Computed values

Task: estimate the DFT (r2SCAN) result for CaTl2Bi2 in P63/mmc.
Answer: density of electronic states g(E) within roughly 0.2 eV on either side of the Fermi level 0.235 states/eV per atom, Hill-averaged shear modulus GH 11.57 GPa, VRH-averaged elastic modulus E 30.63 GPa, second-order elastic constant C11 46.75 GPa, second-order elastic constant C12 19.92 GPa and second-order elastic constant C13 20.65 GPa

Task: estimate the DFT (r2SCAN) result for MnFeRhGe in F-43m ((111) in-plane biaxial strain of -1.6%).
Answer: density of electronic states g(E) within roughly 0.2 eV on either side of the Fermi level 0.615 states/eV per atom, average vF 2.095 10⁵ m/s, spin polarisation of the electronic states near the Fermi level 69.35 %, largest on-site spin moment 3.323 μB, μ_orb of the most magnetic element 0.026 μB and strain energy Es 8.029 meV atom⁻¹

Q: What does SOGGA give for Hf5Mn4Cu in P4/mmm (-2.4% uniaxial strain along [110])?
A: The density of electronic states g(E) within roughly 0.2 eV on either side of the Fermi level is 1.048 states/eV per atom, the spin polarisation of the electronic states near the Fermi level is -37.72 % and the largest on-site spin moment is 0.907 μB.

Q: What does DFT (PBEsol) give for Al2ZnN in Cmcm?
A: The density of electronic states g(E) within roughly 0.2 eV on either side of the Fermi level is 0.198 states/eV per atom.

Task: estimate the DFT (PBEsol) result for V in Im-3m (+1% biaxial strain in the (111) plane).
Answer: density of electronic states g(E) within roughly 0.2 eV on either side of the Fermi level 1.730 states/eV per atom, average vF 4.072 10⁵ m/s, strain energy Es -0.415 meV atom⁻¹ and half-trace of the in-plane stress tensor (compression negative) 0.140 GPa

Task: estimate the DFT (r2SCAN) result for Ni2CuSn in Fm-3m (+1.5% uniaxial strain along [001], other dimensions held).
Answer: density of electronic states g(E) within roughly 0.2 eV on either side of the Fermi level 0.530 states/eV per atom, average vF 6.365 10⁵ m/s, strain energy Es 1.447 meV atom⁻¹ and uniaxial normal stress (compression negative) 2.463 GPa

Task: estimate the r2SCAN+rVV10 result for ordered Zr0.8Ti0.2Mg in P4/mmm.
Answer: density of electronic states g(E) within roughly 0.2 eV on either side of the Fermi level 0.604 states/eV per atom

Q: What does DFT (PBEsol) give for Ta6PtAl2 in P-62m?
A: The density of electronic states g(E) within roughly 0.2 eV on either side of the Fermi level is 0.508 states/eV per atom.

Task: estimate the PBEsol+SOC result for Ba2ReNiO6 in Fm-3m (using the Ba2UNiO6 cell parameters).
Answer: density of electronic states g(E) within roughly 0.2 eV on either side of the Fermi level 0.755 states/eV per atom, largest on-site spin moment 1.303 μB and max. abs. orbital moment on a single atom 0.120 μB
Experiment gives unstrained Ba2ReNiO6 (six-layer hexagonal, P3m1) an ordered moment of 1.6 μB (for Ni, along c, neutron powder diffraction).

Task: estimate the r2SCAN+D3(BJ) result for KMnAs in P4/nmm (remark: not the ground state).
Answer: density of electronic states g(E) within roughly 0.2 eV on either side of the Fermi level 0.616 states/eV per atom, spin polarisation of the electronic states near the Fermi level -3.86 % and largest on-site spin moment 2.582 μB
When it is measured, the ordered moment is 4.03 μB (powder, for Mn, 14 K, neutron diffraction).

Task: estimate the r2SCAN+SOC result for V2WSi6 in C222 (-1% [001] uniaxial strain).
Answer: density of electronic states g(E) within roughly 0.2 eV on either side of the Fermi level 0.394 states/eV per atom, strain energy Es 1.596 meV atom⁻¹ and uniaxial normal stress (compression negative) -4.488 GPa

Q: What does HISS give for Nb2PdSe4 in C2/m?
A: The density of electronic states g(E) within roughly 0.2 eV on either side of the Fermi level is 0.224 states/eV per atom.

Task: estimate the DFT (PBEsol) result for niobium monosulfide in P-6m2 ((10-10) in-plane biaxial strain of +1%).
Answer: density of electronic states g(E) within roughly 0.2 eV on either side of the Fermi level 0.607 states/eV per atom, average vF 5.821 10⁵ m/s, strain energy Es 3.560 meV atom⁻¹ and half-trace of the in-plane stress tensor (compression negative) 3.742 GPa

Q: What does DFT (LDA) give for TiVSnS6 in R3?
A: The density of electronic states g(E) within roughly 0.2 eV on either side of the Fermi level is 0.291 states/eV per atom.

Task: estimate the AM05 result for UNiSn2 in P4/nmm (remark: not the ground state).
Answer: density of electronic states g(E) within roughly 0.2 eV on either side of the Fermi level 1.899 states/eV per atom, spin polarisation of the electronic states near the Fermi level 46.48 % and largest on-site spin moment 1.364 μB

Task: estimate the DFT (r2SCAN) result for CrMoAs2 in Pmc21 (at 12 GPa).
Answer: density of electronic states g(E) within roughly 0.2 eV on either side of the Fermi level 0.648 states/eV per atom